Calculated properties

Task: estimate the optB88-vdW result for LaCo2Ni2Zn (Ama2).
Answer: DOS within ~0.4 eV of E_F 1.051 states/eV per atom, near-E_F spin polarization -44.37 % and largest single-site spin moment (m_max) 1.019 μ_B

Q: What does DFT-PBE give for Ta2Nb2CN3 (C2/m) (remark: doubtful: it includes the strain energy of another functional's geometry)?
A: The ΔE_f is -1.1 eV per atom.

Q: What does DFT (LDA) give for rock-salt ScP?
A: The DOS within ~0.2 eV of E_F is 0.134 states/eV per atom.

Task: estimate the PBE0@PBE result for a (100)-oriented Pb5Se3Te2 surface (C2/m) (film thickness 12.7 Å).
Answer: E_vac − E_CBM 3.4 eV

Q: What does DFT-PBEsol give for the (10-10) surface of Ti2NbCN2 (P-3m1) (10.6 Å film)?
A: The work function is 3.9 eV.

Task: estimate the r²SCAN+D3(BJ) result for a neutral S-site vacancy (V_S) (next to 2 Hf and 1 Ti) in HfTiS2Se2 (Pm) (24-atom simulation cell, with respect to the elemental phases).
Answer: formation enthalpy 3.5 eV

Task: estimate the non-SCC DFTB+LJ (tight binding) result for the (110) facet of diamond (C) (16.4 Å thick hydrogen-passivated film).
Answer: theoretical electronic band gap 7.8 eV
Experiment gives bulk C (diamond, Fd-3m) a band gap of 5.47 eV (300 K).

Q: What does PET-OMAD-S (machine-learned potential) give for Sn3Si (P-4m2)?
A: The frequency of the highest optical mode at Γ in the computed cell is 310.4 cm-1 and the ΔE_mix vs. Fd-3m Si and Fd-3m Sn is 96.63 meV per atom.

Q: What does PET-MAD-S 1.6+D3(BJ) (machine-learned potential) give for a (010)-oriented GaB2N2As surface (Cm) (film thickness 9.1 Å) (remark: doubtful: the cells may differ in a second way, such as a distortion that only some of them made, so their differences needn't come from the stated change)?
A: The γ_surf is -0.6 J/m^2.

Q: What does DFT-PBEsol give for Si-site Ge (Ge_Si) (12-fold site) in C49 TiSi2 (Cmcm) (Ge doping level: 12.5%)?
A: The DOS within ~0.4 eV of E_F is 0.289 states/eV per atom.

Task: estimate the PBE+D3 result for Ga-site Zn (Zn_Ga) (site 3 of 4) in SrGa2As2 (P2/m) (Zn doping level: 6.25%).
Answer: theoretical width of the largest electronic gap close to E_F 0.232 eV and theoretical electronic gap between occupied and empty levels 0.000 eV

Task: estimate the DFT-PBEsol result for a neutral Co-site vacancy (V_Co) (site 1 of 2) in LiCo2 (P63/mmc) (supercell size: 36 atoms, chemical potential limit: Li-rich).
Answer: formation enthalpy 1.6 eV

Task: estimate the PET-OMat-S+D3(BJ) (machine-learned potential) result for a sheet of MoSeTe (Pnma) (1 layer).
Answer: cleavage energy E_cl 0.5 J/m^2

Task: estimate the DFT-PBE result for Ca2Pt3O8 (R-3m).
Answer: cell volume per atom 14 Å3/atom
In experiments on Ca2Pt3O8 (R-3m), the volume is 13.13 Å³/atom (diffraction).

Task: estimate the MACE-MPA-0 (machine-learned potential) result for a (010)-oriented HfTiS4 surface (Pc) (film thickness 18.6 Å).
Answer: γ_surf 0.9 J/m^2

Task: estimate the DFT-r2SCAN result for a (100)-oriented CaHfO2Te surface (I4mm) (film thickness 7.6 Å) (remark: doubtful: it includes the strain energy of another functional's geometry).
Answer: γ_surf 0.7 J/m^2

Task: estimate the DFT-PBEsol result for a (001)-oriented Zr2N surface (P42/mnm) (film thickness 8.2 Å).
Answer: work function 3.1 eV

Task: estimate the DFT-PBEsol result for a neutral P vacancy (next to 3 P and 1 Ta) in TaP4 (C2/c) (30-atom cell, Ta-rich).
Answer: formation enthalpy 2.0 eV

Task: estimate the optB88-vdW result for a neutral W vacancy in TaWS3Te (P3m1) (24-atom cell).
Answer: DOS within ~0.4 eV of E_F 0.524 states/eV per atom

Task: estimate the DFT-PBEsol result for Sr2ZrNbO6 (P4/m).
Answer: ΔE_f -3.1 eV per atom

Q: What does PBE+D3 give for tetragonal LaC2?
A: The DOS within ~0.2 eV of E_F is 0.350 states/eV per atom and the average v_F is 7.093 10⁵ m/s.

Task: estimate the HSE06@PBE result for a (11-20)-oriented BaTlSiH surface (P3m1) (film thickness 4.5 Å).
Answer: theoretical direct gap E_g,dir 0.870 eV

Task: estimate the DFT-PBE result for a (110)-oriented CSi4 surface (C2/m) (film thickness 7.1 Å).
Answer: γ_surf 0.9 J/m^2

Q: What does PW91 give for TeSe5 (P1) (remark: doubtful: it includes the strain energy of another functional's geometry)?
A: The ΔE_mix vs. P3121 Te and P3121 Se is 5.114 meV per atom.

Task: estimate the PBEsol+D3(BJ) result for Sb-site Bi (Bi_Sb) in aurostibite (AuSb2) (substitution level 1/16).
Answer: DOS within ~0.4 eV of E_F 0.405 states/eV per atom

Q: What does MACE-MPA-0 (machine-learned potential) give for VAg3 (Pm-3m) (remark: without LO-TO splitting)?
A: The highest Γ-point phonon frequency is 142 cm-1.

Q: What does DFT-PBE give for the (110) surface of Co (Fm-3m) (8.7 Å film)?
A: The net magnetization is 1.7 μB/atom.

Q: What does HSEsol give for a (11-20)-oriented In2GaSbAs2 surface (P3m1) (film thickness 6.6 Å)?
A: The theoretical electronic band gap is 0.9 eV.

Q: What does DFT-r2SCAN give for a (001)-oriented bcc Sr surface (film thickness 11.7 Å)?
A: The DOS within ~0.2 eV of E_F is 1.625 states/eV per atom.

Q: What does DFT (LDA) give for Cr2SbTe (P-6m2)?
A: The net magnetization is 1.5 μB/atom.

Q: What does DFT-PBE give for a neutral As-site vacancy (V_As) (site 3 of 3) in InAl5As6 (P-3m1) (cell size N_atoms = 36)?
A: The DOS within ~0.4 eV of E_F is 0.255 states/eV per atom.

Task: estimate the HSE06@PBE result for Ge2SnSiO8 (P1).
Answer: theoretical electronic band gap 5.2 eV